Computed values

Q: What does DD-RSH-CAM with spin-orbit coupling give for PtGeS [Pca21]?
A: The calculated excess of the least direct gap over the band gap by DD-RSH-CAM is 0.53 eV.

Task: estimate the r²SCAN+rVV10 result for CuIn3Sb2Te2 [P-4m2].
Answer: calculated band gap 0.13 eV

Task: estimate the HSE06, as a correction to r²SCAN+rVV10 result for the (100) surface of Cu2ZnSiTe2Se2 [C2] (remark: about 0.6 eV more on a face of like energy).
Answer: ionisation energy by HSE06 at the most stable face 4.96 eV and electron affinity by HSE06 3.40 eV

Q: What does r²SCAN+rVV10, harmonic give for MgB$_{12}$ [Fm-3m]?
A: The lowest optical phonon at Γ (negative if imaginary) by r2SCAN is -263 cm⁻¹, the highest phonon at Γ without the LO shift by r2SCAN is 1119 cm⁻¹, the lowest phonon among the waves that double the cell (negative if imaginary) by r2SCAN is -265 cm⁻¹, the most imaginary phonon (negative, or 0 if there is none) by r2SCAN is -269 cm⁻¹ and the top of the phonon spectrum by r2SCAN is 1119 cm⁻¹.

Task: estimate the r2SCAN result for niobium dissolved at low concentration in Ti$_{3}$AlC$_{4}$ [Pm-3m].
Answer: heat of solution of Nb -3.81 eV, heat of solution of Nb at saturation -2.21 eV and change of volume by one atom of Nb 3.1 Å³

Task: estimate the PBEsol result for Cu3Ti-type Cu$_{3}$Sn.
Answer: volume 13.8 Å³/atom
In experiments on it, the volume is 14.05 Å³/atom (diffraction).

Q: What does r2SCAN give for the (111) surface of MoBe [Cmcm]?
A: The surface energy is 3.30 J/m2.

Q: What does LDA give for YRh$_{4}$Ge$_{6}$ [I-42m]?
A: The net magnetic moment is 0.00 μB/atom.

Q: What does GW (G0W0 from r²SCAN) give for post-titanite CaGe$_{2}$O$_{5}$ (start: r²SCAN)?
A: The calculated band gap is 5.86 eV.

Q: What does r²SCAN+rVV10 give for WSeS [P-3m1]?
A: The density is 8.43 g/cm³, the energy above competing phases is 11 meV/atom and the cohesive energy is 5.48 eV/atom.

Q: What does r2SCAN give for a neutral Zn vacancy (VZn) in SrZnSnSe$_{4}$ [Ama2] (under zinc-rich conditions)?
A: The formation energy is 3.32 eV.

Task: estimate the r²SCAN+rVV10 result for SrPd$_{2}$In [P6$_{3}$/mmc].
Answer: mean energy of a set of vacancies 1.41 eV

Task: estimate the r²SCAN+rVV10 result for a neutral Se vacancy (VSe) in K$_{2}$GeSe$_{3}$ [P-1] (under selenium-rich conditions).
Answer: formation energy 1.49 eV

Q: What does r2SCAN give for Sr5MgNb36O96 [C2]?
A: The volume is 12.9 Å³/atom.

Task: estimate the r²SCAN+rVV10 result for Dy$_{12}$Ge$_{5}$S$_{28}$ [P1].
Answer: bulk modulus 74 GPa

Task: estimate the a hydrogen-like model (on r²SCAN+rVV10's band mass) result for Be on Al's site in Al2GeTe [I-42d] (remark: a hydrogen-like estimate).
Answer: defect's deepest level, from the nearer band edge 0.04 eV and defect's acceptor level, above the valence-band top 0.04 eV

Task: estimate the r²SCAN+rVV10 result for the (001) surface of HfAu3 [Pmmn].
Answer: surface energy 1.73 J/m2

Task: estimate the r2SCAN result for Co$_{2}$AlO$_{4}$ [Imma].
Answer: largest atomic moment 2.39 μB, magnetisation 0.00 T and lead of parallel spins over the best other order -19 meV per magnetic atom

Q: What does r2SCAN give for zinc-blende FeN [F-43m] (ISPIN = 1)?
A: The density is 6.29 g/cm³, the cohesive energy is 4.75 eV/atom and the states at Fermi level is 0.547 per eV per atom.

Task: estimate the r²SCAN+rVV10 result for Ta2NiSe7 [C2/m].
Answer: exfoliation energy 23.3 meV/Å² and exfoliation energy without the dispersion term 5.25 meV/Å²

Task: estimate the HSE06 result for Ag2GeTeS2 [Cc].
Answer: calculated band gap 1.17 eV

Q: What does r2SCAN give for CaScH$_{5}$ [C2/c]?
A: The shear modulus is 36 GPa and the Young's modulus is 90 GPa.

Q: What does r2SCAN give for LiCu$_{2}$PS$_{4}$ [I-42m]?
A: The formation energy is -0.61 eV/atom.

Q: What does the study of a defect (r²SCAN, against HSE06's band edges) give for an Ag interstitial defect (Ag$_{i}$) in MgMo$_{2}$O$_{7}$ [P2$_{1}$/c]?
A: The defect's formation energy in mid-gap, under the growth that favours it is 0.19 eV and the interstitial's formation energy in mid-gap, from its element is 0.19 eV.